Simulation summary

monoclinic lanthanum pyrosilicate [P2$_1$] by PBEsol -> elastic Debye temperature 521.3 K
antimony(III) sulfide, 2D sheet by PBEsol+D3 -> calculated smallest direct gap 1.421 eV
cadmium dolomite (MgCdC$_2$O$_6$), -4.5% uniaxial strain along [11-20], other dimensions held by MACE-MPA-0 (machine-learned potential) -> energy relative to the unstrained cell 14.75 meV/atom, uniaxial stress, positive in tension -10.24 GPa
InAl3Sb3As [P3m1], +2% biaxial strain in the (11-20) plane by MS-B86bl -> energy relative to the unstrained cell 7.465 meV/atom, mean in-plane stress, positive in tension 2.047 GPa
NaCl-type yttrium monoantimonide, on the lattice of USb by AM05+SOC -> calculated band gap 0.0 eV
trigonal Ir$_7$Mn$_2$ [P$\bar{3}$1m] by PET-OMat-S (machine-learned potential) (remark: not the ground state; without LO-TO splitting) -> top optical phonon 247 cm⁻¹
tetragonal VMnPt4Al2 [P4mm] by PBEsol+DMFT -> largest lasting moment of a d shell in the paramagnet 3.612 μB, largest instantaneous moment of a d shell 3.752 μB
tetragonal Pb$_4$Zr$_3$O$_{10}$ [I4/mmm], on the lattice of Ba4Zr3O10 by r2SCAN -> calculated smallest direct gap 2.506 eV
hexagonal zinc(II) selenide [P6$_3$/mmc] by rev-vdW-DF2 -> volume 19 Å³ per atom [experiment: ZnSe (F-43m): volume 22.55 Å³/atom (diffraction)]
tetragonal Fe$_5$B$_2$Si [I4/mcm], at 3 GPa by r2SCAN -> net moment 1.3 μB per atom [experiment: Fe5B2Si (tetragonal Cr5B3 type, I4/mcm) at ambient pressure: saturation moment per atom 1.133 μB (ceramic, 5 K, SQUID magnetometry)]
monoclinic TlCu$_3$Se$_2$ [C2/m], -1.5% biaxial strain in the (001) plane by PET-MAD-S 1.6 (machine-learned potential) -> energy relative to the unstrained cell 1.743 meV/atom, mean in-plane stress, positive in tension -0.961 GPa
monoclinic Sn$_4$Ge$_7$C$_5$ [Pm] by PBEsol -> density of states within about 0.4 eV of the Fermi level 0.273 states/eV per atom
monoclinic Cs$_2$Li$_4$Ac$_2$BiSb$_3$ [Cm] by HSE06 -> calculated smallest direct gap 1.266 eV
monoclinic MnAu$_3$Al [P2$_1$/m] by PBEsol -> lowest optical phonon at the zone centre (negative if imaginary) 36.61 cm⁻¹
rhombohedral Ga$_2$Al$_5$As$_2$Sb$_5$ [R3m] by HSE06 -> calculated smallest direct gap 0.943 eV
cubic potassium hexabromotellurate(IV), -3% uniaxial strain along [001], other dimensions held by HSE06 -> mean distance to the nearest neighbour 2.934 Å, shortest distance from Br to its first shell of neighbours 2.684 Å, longest distance from Br to its first shell of neighbours 2.694 Å
rhombohedral LiIrPb$_2$O$_6$ [R3] by HSE06 -> bulk modulus 75 GPa
orthorhombic HgZnSn$_2$Sb$_4$ [Ama2] by PBEsol -> energy relative to the I-4 order 20.08 meV/atom
tetragonal Ti$_5$PbSi$_2$ [I4/mcm] by SevenNet-0 (machine-learned potential) -> bulk modulus 97 GPa
trigonal In$_4$NAs$_3$ [P3m1], +1% uniaxial strain along [0001] by r2SCAN -> density of states within about 0.2 eV of the Fermi level 0.081 states/eV per atom, energy relative to the unstrained cell 0.827 meV/atom, uniaxial stress, positive in tension 1.085 GPa
orthorhombic Sr$_2$Mg$_2$SiGe [Pmma] by r²SCAN+SOC -> density of states within about 0.4 eV of the Fermi level 0.081 states/eV per atom
monoclinic In$_3$Ga$_2$AlP$_6$ [Pm] by rSCAN -> calculated band gap 1.6 eV
tetragonal SrGeS$_2$ [P4/mmm] by PET-OMat-S (machine-learned potential) -> shear modulus (Hill average) 31.63 GPa, Young's modulus (Hill average) 79.33 GPa, elastic constant C11 94.39 GPa, elastic constant C12 44.47 GPa, elastic constant C13 19.37 GPa, elastic constant C33 128.9 GPa
monoclinic SnReS$_3$Se [C2/m] by SG4 (remark: doubtful: it includes the strain energy of another functional's geometry) -> energy of formation -0.2 eV per atom
trigonal InSnCrCl$_6$ [P3] by N12 -> largest spin moment on one atom 2.783 μB
trigonal disodium hexafluoroiridate [P$\bar{3}$1m], at 10 GPa by HISS (remark: doubtful) -> calculated band gap 3.2 eV
AuGaCl4 [I-4] by WC -> volume 27 Å³ per atom
triclinic SrCaMg$_4$Al$_4$N$_8$ [P1], +2.25% biaxial strain in the (001) plane by HSE06 -> calculated smallest direct gap 3.513 eV, energy relative to the unstrained cell 10.11 meV/atom, mean in-plane stress, positive in tension 5.890 GPa
cubic HfAu$_4$Zn [F$\bar{4}$3m] by r2SCAN -> calculated band gap 0.0 eV
Ti2Pd3NiGe3 [Amm2] by SevenNet-l3i5 (machine-learned potential) -> lowest optical phonon at the zone centre (negative if imaginary) 44.35 cm⁻¹
rhombohedral In$_3$Te$_4$ [R$\bar{3}$m], +6.75% shear strain between [11-20] and [0001] by r²SCAN+D3(BJ) -> mean distance to the nearest neighbour 2.911 Å, shortest distance from Te to its first shell of neighbours 2.848 Å, longest distance from Te to its first shell of neighbours 3.262 Å
orthorhombic W$_5$Ni [Cmmm] by PBEsol -> lowest optical phonon at the zone centre (negative if imaginary) 66.16 cm⁻¹